| Formula | Symmetry | experiment | Functional | Result |
|---|---|---|---|---|
| Th2C | R-3m | - | r2SCAN+rVV10 | volume per atom 24.8 Å³/atom |
| M'-type TaYO4 | - | optical gap 5.1 eV (at an unstated temperature, from absorption and luminescence, on a powder); TaYO4 (C2/c): band gap 5.0 eV (transmittance); TaYO4 (M' monoclinic, P2/c): density 7.55 g/cm³ (lightly doped phosphor) | HSE06 | calculated min. direct gap 6.15 eV; calculated electronic band gap Eg with SOC included 5.74 eV; D_calc 7.53 g/cm3; decomposition energy (negative if stable) -61 meV per atom |
| BiLa2Te | I41/amd | - | PBEsol | volume per atom 34.0 Å³/atom |
| ordered BeGe0.125Si0.875As0.5P1.5 | P1 | - | HSE06 | E_form -0.40 eV per atom |